First-principles data

According to DFT (PBE), GaAlN2 (space group #156) (ordered P3m1 structure with 12% unlike-atom pairs) has a total energy with respect to the P3m1 configuration with 25% unlike-atom pairs of -0.750 meV atom⁻¹.
At the MACE-MPA-0+D3(BJ) (machine-learned potential) level, Zn4Se3Te (space group Cm) shows a bulk elastic modulus of 60 GPa.
At the MACE-MPA-0+D3(BJ) (machine-learned potential) level, quartz (silicon(IV) oxide) (space group #154) shows a formation energy per atom of -3.00 eV atom⁻¹. When it is measured, the formation enthalpy is -910.86 kJ/mol (trigonal, 298 K).
At the rev-vdW-DF2 level, PbSnCSe (space group #156) (same cell size and shape as PbSnCS) shows an average nearest-neighbor distance ⟨d_NN⟩ of 2.478 Å and an average distance from the Se site to its 4 nearest neighbors of 2.806 Å.
At the DFT (PBEsol) level, an atomically thin sheet of Bi2SSeTe shows a unit cell dimension a of 4.152 Å, an average nearest-neighbor distance ⟨d_NN⟩ of 2.879 Å, a thickness between the outermost atoms of 7.133 Å, a min. Te–1NN distance of 3.206 Å and a distance from tellurium to the furthest atom in its first coordination sphere of 3.206 Å.
At the DFT (PBEsol) level, CeNiSn (space group #62) (initial structure: Pnma) shows a V/N of 20.3 Å3/atom. When it is measured, the volume is 21.77 Å³/atom (diffraction).
According to DFT (PBEsol), HfPt6Si6 (space group #191) (P = 10 GPa) has a V/N of 14.6 Å3/atom.
According to DFT (PBE), GeSi5C6 (space group P31m) (+1% biaxial strain in the (10-10) plane) has an average electron effective mass of 0.37 m_0.